According to a Pourbaix diagram (r2SCAN, with tabulated energies of ions and oxides), MoUC2 (space group Pnma) (pH: 7) has a driving force to decompose in water at pH 7 and 0 V of 1.48 eV per atom, a share of its atoms other than O and H that dissolve or leave as gas at pH 7 and 0 V of 50 % and a volume of the solids with oxygen that it turns into at pH 7 and 0 V, over its own of 1.5.
At the a Pourbaix diagram (r2SCAN, with tabulated energies of ions and oxides) level, FeUSi2 (space group P21/m) (pH: 7) shows a driving force to decompose in water at pH 7 and 0 V of 3.15 eV per atom, a share of its atoms other than O and H that dissolve or leave as gas at pH 7 and 0 V of 75 % and a volume of the solids with oxygen that it turns into at pH 7 and 0 V, over its own of 0.6.